Calculated properties

| Formula | Space group | Case | Theory | Remark | Result | experimental value |
|---|---|---|---|---|---|---|
| Nb2CN | P-6m2 | - | r2SCAN | - | lattice constant a 3.004 Å; lattice constant c 5.720 Å | - |
| monoclinic NaNiO2 | - | - | PBEsol | - | volume 9.8 Å³/atom | volume 9.98 Å³/atom (diffraction) |
| Zr3Si3N8 | C2 | - | PBE | - | mean electron effective mass 0.72 m_e | - |
| BiSbTe3 | R3m | 2D form, 2-layer slab | PET-OMAD-S+D3(BJ) (machine-learned potential) | - | cleavage energy 0.77 J/m2 | - |
| ZrSSe | Imma | neutral Se vacancy, 24-atom cell, from the pure elements | PBEsol | doubtful: it includes the strain energy of another functional's geometry | formation energy 2.48 eV | - |
| Ta3CrSe8 | - | sheet | PBEsol | - | work function 4.87 eV | - |
| P-AuBr | - | 2D form, 3-layer slab | HSE06 | - | ionization energy 6.03 eV | - |
| Ga3In2Sb5 | R3m | Ge substituting for Sb (site 5 of 5), 5% Ge | PBEsol | - | density of states within about 0.4 eV of the Fermi level 0.108 states/eV per atom | - |
| MoSTe | R3m | - | r2SCAN | - | calculated band gap 0.42 eV | - |
| rhombohedral Sb2Se3 | - | 2D form, 2-layer slab | LDA | - | electron affinity 5.06 eV | Sb2Se3 (Pnma): electron affinity 4.15 eV |
| SnGeSi6O16 | Immm | - | rigid-ion Morse (force field) | - | volume 8.9 Å³/atom | - |
| Zr6CN5 | P-3m1 | sulfur replacing nitrogen (site 2 of 3), 5% S doping | r2SCAN | - | density of states within about 0.4 eV of the Fermi level 0.302 states/eV per atom | - |
| fluorite-type CoSi2 | Fm-3m | antimony replacing silicon, site fraction 1/16 | optB88-vdW | - | density of states within about 0.4 eV of the Fermi level 0.319 states/eV per atom | - |
| SiSn | Imm2 | bismuth replacing tin (site 3 of 3), -1.2% equibiaxial strain parallel to (001), Bi doping level 16.7% | PBE | - | calculated gap between filled and empty levels 0.000 eV | - |
| K3ZnH5 | I4/mcm | neutral zinc vacancy, 36-atom supercell, elemental reference states | MACE-MPA-0 (machine-learned potential) | - | formation energy 2.24 eV | - |
| NiIn4 | Ccce | - | PBE | - | lattice constant a 6.260 Å; lattice constant b 12.17 Å; lattice constant c 6.174 Å; density 7.315 g/cm³; mean distance to the nearest neighbour 2.705 Å; shortest distance between two atoms 2.705 Å | - |
| AgPt3Au2 | C2 | lithium replacing platinum (site 2 of 3), 16.7% Li doping | r2SCAN+rVV10 | - | density of states within about 0.4 eV of the Fermi level 0.559 states/eV per atom | - |
| Mo3S4SeTe | Cm | P substituting for S (site 1 of 4), 1 in 20 | MACE-MPA-0 (machine-learned potential) | doubtful: it includes the strain energy of another functional's geometry | substitution energy 1.46 eV | - |
| VO2 | - | (100) film, about 9 Å thick | AM05 | - | density of states within about 0.2 eV of the Fermi level 0.430 states/eV per atom; spin polarisation near the Fermi level 91.19 %; largest spin moment on one atom 1.335 μB | - |
| ZrBeSi | P63/mmc | (11-20) surface, 5.6 Å film | revTPSS | - | calculated band gap 0.00 eV | - |
| SnC | R3m | gallium replacing tin (site 5 of 7), 4.76% Ga doping | PBEsol | - | lattice constant a 3.546 Å; lattice constant c 60.77 Å; mean distance from the doped site to its 4 nearest neighbours 2.069 Å; change in volume per atom -1.091 % | - |
| Y2C | - | (11-20)-cut slab, ca. 7 Å thick | r2SCAN | - | work function 2.79 eV | - |
| rock-salt PbTe | Fm-3m | neutral Te interstitial, 32-atom cell | PBEsol | - | calculated gap between filled and empty levels 0.129 eV | - |
| Zn2SeTe | P3m1 | neutral tellurium vacancy (site 2 of 2), 32-atom supercell, elemental reference states | PET-OMat-S (machine-learned potential) | - | formation energy 2.79 eV | - |